{"formula": "tetragonal PbTiO3", "sg": "P4mm", "case": "-3.6% biaxial strain in the (110) plane", "xc": "GW (G₀W₀@PBE)", "calculated smallest direct gap [eV]": 4.108}
{"formula": "BaPbTi2O6", "sg": "Imm2", "case": "(001) plane strained biaxially by -0.5%", "xc": "r2SCAN", "calculated smallest direct gap [eV]": 2.835}
{"formula": "BeO", "sg": "F-43m", "case": "+1.6% biaxial strain in the (111) plane, other dimensions held", "xc": "PBE0@PBE", "calculated smallest direct gap [eV]": 9.534, "experiment": "unstrained BeO (wurtzite, P63mc): band gap = 10.6 eV"}
{"formula": "Bi3SbTe6", "case": "freestanding sheet, uniaxial strain of +0.5% parallel to the shortest primitive vector", "xc": "r2SCAN", "calculated smallest direct gap [eV]": 1.412}
{"formula": "Ga7AlN8", "sg": "P3m1", "xc": "PBEsol+D3(BJ)", "calculated smallest direct gap [eV]": 2.166}
{"formula": "Sc2InN3", "sg": "P-3m1", "xc": "GW (G₀W₀@PBE)", "calculated smallest direct gap [eV]": 3.261}
{"formula": "Ba2NaReO6", "sg": "Fm-3m", "xc": "HSE06", "calculated smallest direct gap [eV]": 3.186}
{"formula": "LiCuCl2", "sg": "R-3m", "case": "pressurized to 12 GPa", "xc": "HSE06", "calculated smallest direct gap [eV]": 4.872}
{"formula": "KHAs2O6", "sg": "P21/c", "case": "+3.6% (100) biaxial strain, out-of-plane dimension fixed", "xc": "HSE06@PBE", "calculated smallest direct gap [eV]": 4.399}
{"formula": "Ge3SiO8", "sg": "C2/m", "case": "-1.6% uniaxial strain along [100]", "xc": "HSE06", "calculated smallest direct gap [eV]": 4.373}
{"formula": "KYS2", "sg": "R-3m", "xc": "GW (G₀W₀@PBE)", "calculated smallest direct gap [eV]": 4.598}
{"formula": "InGaAs2", "sg": "P3m1", "case": "(11-20) plane strained biaxially by +1.5%", "xc": "HSE06", "calculated smallest direct gap [eV]": 0.182, "experiment": "Ga0.5In0.5As (alloy, F-43m): band gap = 0.72 eV (polycrystal, 300 K, direct, n = 5e16 to 2.5e18 cm-3, photoconductivity)"}